According to optB86b-vdW, rock-salt EuS has a B$_0$ of 58 GPa. Experiment gives it a bulk modulus of 61 GPa (298 K).

At the r2SCAN meta-GGA level, δ′-LiAl$_3$ in Pm$\bar{3}$m shows a B$_0$ of 70 GPa.

At the DFT (PBE) level, AlB2-type ZrB$_2$ shows a B$_0$ of 239 GPa. Measurements on ZrB2 (P6/mmm) find a bulk modulus of 218 GPa.

At the revPBE+D3 level, Bi$_2$Ga$_4$O$_9$ in Pbam shows a B$_0$ of 90 GPa. In the lab, it shows a bulk modulus of 102 GPa (synchrotron powder XRD in diamond anvil cell).

At the LAK level, bcc V shows a B$_0$ of 134 GPa. Experiment gives V (Im-3m) a bulk modulus of 160 GPa (bcc).

At the rVV10 level, B4C in Cm shows a B$_0$ of 236 GPa. In the lab, B4C (R-3m) shows a bulk modulus of 247 GPa.

At the r2SCANh level, dimorphite (As$_4$S$_3$) in Pnma shows a B$_0$ of 6 GPa. In the lab, it shows a bulk modulus of 17 GPa (dimorphite, static compression).

At the BLYP level, GdB$_6$ in Pm$\bar{3}$m shows a B$_0$ of 160 GPa. In experiments on GdB6 (Pm-3m), the bulk modulus is 190 GPa (single crystal, 298 K, X-ray compression).

At the PET-MAD, Reuss's bound at 300 K, on a structure that the potential relaxed and DFT didn't level, rock-salt BaO in Fm$\bar{3}$m shows a B$_0$ of 71 GPa. Experimentally, it has a bulk modulus of 74.06 GPa (298 K, isothermal).

At the PBE0 level, orthorhombic YAlO$_3$ shows a B$_0$ of 210 GPa. Experimentally, it has a bulk modulus of 204 GPa (room-temperature measured value quoted from Poirier).

At the DFT (PBE) level, rock-salt EuSe in Fm-3m shows a B$_0$ of 43 GPa. Experiment gives it a bulk modulus of 52 GPa (high-pressure compression).

At the r2SCANh level, NaCl-type TbN shows a B$_0$ of 174 GPa. When it is measured, the bulk modulus is 176 GPa (high-pressure X-ray powder diffraction to 43 GPa).

According to r2SCAN+D3, Fe$_7$C$_3$ in Pnma has a B$_0$ of 257 GPa. When Fe7C3 (hexagonal, ferromagnetic, P63mc) is measured, the bulk modulus is 201 GPa (300 K, powder XRD in diamond-anvil cell and multi-anvil press).

According to vdW-DF3-opt2, Bi$_2$Ge$_3$O$_9$ in P6$_3$/m has a B$_0$ of 52 GPa.

At the revTPSS level, skutterudite CoAs$_3$ in Im$\bar{3}$ shows a B$_0$ of 123 GPa. In experiments on it, the bulk modulus is 101 GPa (skutterudite).

According to HSE06 hybrid DFT, Ba$_4$Ru$_3$O$_{10}$ in Cmce has a B$_0$ of 108 GPa. Experiment gives Ba4Ru3O10 (Cmce) a bulk modulus of 113.3 GPa (X-ray diffraction to 5.4 GPa).

At the revPBE+D3 level, Ti$_3$SiC$_2$ MAX phase shows a B$_0$ of 206 GPa. Experiment gives it a bulk modulus of 185.6 GPa (polycrystal, 298 K, resonant ultrasound spectroscopy).

At the HSEsol level, hexagonal TiB$_2$ shows a B$_0$ of 283 GPa. When TiB2 (P6/mmm) is measured, the bulk modulus is 240 GPa (hexagonal, from single-crystal elastic constants).

At the rVV10 level, rock-salt YbP shows a B$_0$ of 69 GPa. Measurements on YbP (Fm-3m) find a bulk modulus of 104 GPa (295 K, synchrotron powder X-ray diffraction under pressure).

According to r2SCAN0, pyrite FeS$_2$ has a B$_0$ of 122 GPa. Measurements on it find a bulk modulus of 148 GPa (pyrite, 298 K, Drickamer press XRD compression).

According to vdW-DF2, Ca$_3$Al$_2$Si$_3$O$_{12}$ garnet has a B$_0$ of 150 GPa. Experiment gives it a bulk modulus of 168 GPa (grossular, powder, uncertainty 25 GPa, static compression XRD).

At the LAK level, B1 NaF shows a B$_0$ of 64 GPa. Experimentally, it has a bulk modulus of 48.53 GPa (rock salt, 295 K, adiabatic, from single-crystal constants, ultrasonic pulse).

According to LAK, cubic BaF2 in Fm-3m has a B$_0$ of 64 GPa. As measured, it has a bulk modulus of 58.4 GPa (single crystal, 298 K, from single-crystal elastic constants).

At the rVV10 level, chalcopyrite CdGeAs$_2$ shows a B$_0$ of 51 GPa. Experimentally, it has a bulk modulus of 70 GPa.